Calculated properties

As measured, unstrained Cr2O3 (R-3c) has a density of 5.1 g/cm³ (powder, pigment, specific gravity). As measured, unstrained Cr2O3 (corundum, R-3c) has a = 4.96, c = 13.59 Å. Cr2O3 (R-3c) (-2% biaxial strain in the (0001) plane) was studied in PBEsol, where its cell length a equals 4.757 angstrom, its c-axis lattice parameter equals 14.04 angstrom, its D$_{calc}$ equals 5.502 g cm⁻³, its average nearest-neighbor distance equals 1.928 angstrom, its d$_{min}$(Cr–first shell) equals 1.928 angstrom and its longest Cr–neighbour distance in the first coordination sphere equals 1.994 angstrom.
Experiment gives ZrTiO4 (orthorhombic, Pbcn) a density of 5.15 g/cm³ (theoretical density from unit cell). Within r²SCAN, zirconium titanate (ZrTiO$_{4}$) (Pmmm) is found to have a cell length a of 3.126 angstrom, a length of lattice vector b of 6.689 angstrom, a c-axis lattice parameter of 6.729 angstrom, a D$_{calc}$ of 4.794 g cm⁻³, an average nearest-neighbor distance of 2.009 angstrom and a d$_{min}$(Zr–first shell) of 2.044 angstrom.
BiSbSeTe2 (Cm) (+1% biaxial strain in the (001) plane) was studied in PBE+D3(BJ), where its cell length a equals 20.12 angstrom, its length of lattice vector b equals 4.291 angstrom, its c-axis lattice parameter equals 7.288 angstrom, its D$_{calc}$ equals 7.096 g cm⁻³, its average nearest-neighbor distance equals 2.935 angstrom and its d$_{min}$(Se–first shell) equals 2.786 angstrom.
Experimentally, unstrained Ca2PI (R-3m) has a = 4.31 Å. Ca2PI (R-3m) (-1.2% uniaxial strain along [11-20]) was studied in PBE, where its cell length a equals 4.305 angstrom, its c-axis lattice parameter equals 22.52 angstrom, its D$_{calc}$ equals 3.305 g cm⁻³, its average nearest-neighbor distance equals 2.985 angstrom, its d$_{min}$(Ca–first shell) equals 2.847 angstrom and its longest Ca–neighbour distance in the first coordination sphere equals 2.863 angstrom.
Na3TlCoO3 (Cc) was studied in PBE+U, where its cell length a equals 11.31 angstrom, its length of lattice vector b equals 5.784 angstrom, its c-axis lattice parameter equals 9.117 angstrom and its angle between the a and c axes of the conventional cell equals 114.5 degrees.
Experiment gives unstrained LuAu (CsCl type, Pm-3m) a = 3.495 Å (298 K). B2 LuAu (Pm$\bar{3}$m) (-1% (111) biaxial strain) was studied in r²SCAN, where its cell length a equals 3.496 angstrom, its D$_{calc}$ equals 14.46 g cm⁻³, its average nearest-neighbor distance equals 3.014 angstrom, its d$_{min}$(Au–first shell) equals 3.014 angstrom, its longest Au–neighbour distance in the first coordination sphere equals 3.067 angstrom and its lattice strain perpendicular to the (111) planes equals 0.934 %.
In experiments on unstrained NbP (I41md), the density is 6.504 g/cm³ (X-ray). In experiments on unstrained NbP (NbP type, room-temperature phase, I41md), a = 3.325, c = 11.38 Å. Within PBE, niobium phosphide (NbP) (I4$_{1}$md) (uniaxially strained by +3% along [001]) is found to have a cell length a of 3.316 angstrom, a c-axis lattice parameter of 11.79 angstrom, a D$_{calc}$ of 6.348 g cm⁻³, an average nearest-neighbor distance of 2.547 angstrom, a d$_{min}$(Nb–first shell) of 2.547 angstrom and a longest Nb–neighbour distance in the first coordination sphere of 2.561 angstrom.
In the lab, NiSi (Pnma) shows a = 5.178, b = 3.331 Å (orthorhombic Pnma, Pnma setting, powder XRD, on the paper's own axes) and a density of 5.92 g/cm³. B31 nickel monosilicide was studied in PBEsol, where its cell length a equals 5.112 angstrom, its length of lattice vector b equals 3.356 angstrom, its c-axis lattice parameter equals 5.503 angstrom, its D$_{calc}$ equals 6.106 g cm⁻³, its average nearest-neighbor distance equals 2.263 angstrom and its d$_{min}$(Si–first shell) equals 2.263 angstrom.